PBEsol predicts that Ta6CoSn2 in P31m has a density of states within about 0.4 eV of the Fermi level of 0.662 states/eV per atom.

r²SCAN gives the monoclinic hafnium(IV) oxide (110) surface (film 10.8 angstroms in thickness) a calculated smallest direct gap of 4.432 eV. In experiments on bulk HfO2 (monoclinic, P21/c), the smallest direct gap is 5.61 eV (powder, 300 K, diffuse reflectance).

MVS predicts that Sb replacing Se (Sb_Se) in ordered BaSe0.25Te0.75 in Cmmm (on 1 of 4 sublattice sites) has a net spin moment of the cell of 0.998 μB and a largest spin moment on one atom of 0.303 μB.

r²SCAN gives Sn3Ge2C3 in R3m a density of 6.302 g/cm³, a mean distance to the nearest neighbour of 2.165 Å, a lattice constant a of 7.334 Å, a lattice constant c of 9.118 Å, a mean distance from Ge to its 4 nearest neighbours of 2.285 Å and a mean distance from C to its 4 nearest neighbours of 2.209 Å.

PBEsol predicts that a (110) slab of CaSiN2 (calcium silicon nitride) in I-42d (film 3.7 angstroms in thickness) has an electron affinity of 2.1 eV.

vdW-DF3-opt1 predicts that La substituting for W in WRh3 in P63/mmc (1 in 6) has a density of states within about 0.4 eV of the Fermi level of 0.735 states/eV per atom.

r²SCAN predicts that BaCu2Sb2Se6 in P-1 has a calculated widest gap near the Fermi level of 0.584 eV and a calculated gap between filled and empty levels of 0.584 eV.

PBEsol gives the Ni3CuSn3 (010) surface in Cm (film 8.1 angstroms in thickness) a work function of 4.5 eV.